Computed values

Calculations on trigonal V3MnGa2C2 [P3m1] with DFT (PBEsol) yield a magnetization M of 0.21 μB/atom.
With DFT-LDA, we obtain for tetragonal Co3Al2 [P4/mmm] (+0.5% (001) biaxial strain) a magnetization M of 0.37 μB/atom.
Calculations on tetragonal Co3Au3Sn2 [P-4m2] with HSE06 hybrid DFT yield a magnetization M of 0.65 μB/atom.
With r2SCAN meta-GGA, we obtain for tetragonal EuSe2 (europium diselenide) [P4/nmm] a magnetization M of 2.12 μB/atom. In the lab, EuSe2 (tetragonal, I4/mcm) shows a saturation moment per atom of 2.333 μB (single crystal, in a saturating field, 2 K, isothermal magnetisation).
With r2SCAN meta-GGA, we obtain for Cu2CrGeSe4 [I-42m] (-3% biaxial strain in the (001) plane) a magnetization M of 0.48 μB/atom.
Calculations on trigonal WV3S4Se2Te2 [P3m1] with rev-vdW-DF2 yield a magnetization M of 0.21 μB/atom.
Calculations on monoclinic Rh3MnAs4 [Pm] with HSE06 hybrid DFT yield a magnetization M of 0.48 μB/atom.
With AM05, we obtain for rhombohedral Bi2RuAlO6 [R-3m] a magnetization M of 0.10 μB/atom.
Calculations on tetragonal CaCrO2 [P4/mmm] with r2SCAN meta-GGA (remark: not the ground state) yield a magnetization M of 0.81 μB/atom.
With DFT (PBEsol), we obtain for tetragonal Ni2MnGa [I4/mmm] (under 10 GPa) a magnetization M of 0.99 μB/atom. Measurements on Ni2MnGa (L21, Fm-3m) at ambient pressure find a saturation moment per atom of 1.04 μB (spontaneous magnetisation at 4.2 or 5 K).
Calculations on monoclinic CaCoS2O8 [C2/m] (under uniaxial strain of +1% in the [100] direction, other dimensions fixed) with DFT (PBEsol) yield a magnetization M of 0.25 μB/atom.
With DFT (PBEsol), we obtain for tetragonal HfMnRhCu [P-42m] a magnetization M of 0.88 μB/atom.
Calculations on rutile vanadium dioxide (under uniaxial strain of +3% in the [110] direction, other dimensions fixed) with r2SCAN meta-GGA yield a magnetization M of 0.33 μB/atom.
Calculations on tetragonal MnAl (manganese aluminum) [P4/mmm] (under uniaxial strain of +3% in the [110] direction) with WC yield a magnetization M of 1.11 μB/atom.
With DFT (PBEsol), we obtain for trigonal TiReS4 [P-3m1] (under 4 GPa) a magnetization M of 0.00 μB/atom.
With r2SCAN meta-GGA, we obtain for trigonal Ba3ScRu2O9 [P-3m1] a magnetization M of 0.00 μB/atom.
With optB88-vdW, we obtain for cubic TaFe2 [Fd-3m] a magnetization M of 0.79 μB/atom.
Calculations on HfTiAu2 [C2/m] with HSE06 hybrid DFT yield a magnetization M of 0.41 μB/atom.
Calculations on tetragonal Fr2CuCl5 [P4/mmm] with r2SCAN+SOC yield a magnetization M of 0.15 μB/atom.
With HSE06 hybrid DFT, we obtain for UAsS [P4/nmm] a magnetization M of 0.92 μB/atom. Experiment gives it a saturation moment per atom of 0.39 μB (4.2 K, spontaneous moment from easy-axis magnetisation).
With r2SCAN meta-GGA, we obtain for cubic PuSn3 [Pm-3m] (remark: not the ground state) a magnetization M of 1.36 μB/atom.
Calculations on orthorhombic Sc2TiGe [Cmcm] (with the lattice vectors of TiNb2Ge) with WC yield a magnetization M of 0.57 μB/atom.
Calculations on β-manganese dioxide (+0.75% (001) biaxial strain) with r2SCAN meta-GGA yield a magnetization M of 0.00 μB/atom.
With HSE06 hybrid DFT, we obtain for SrFe2Se6 [P-31m] (at 0.5 GPa) (remark: doubtful: the cell's symmetry or starting geometry may have kept it from a lower structure) a magnetization M of 0.51 μB/atom.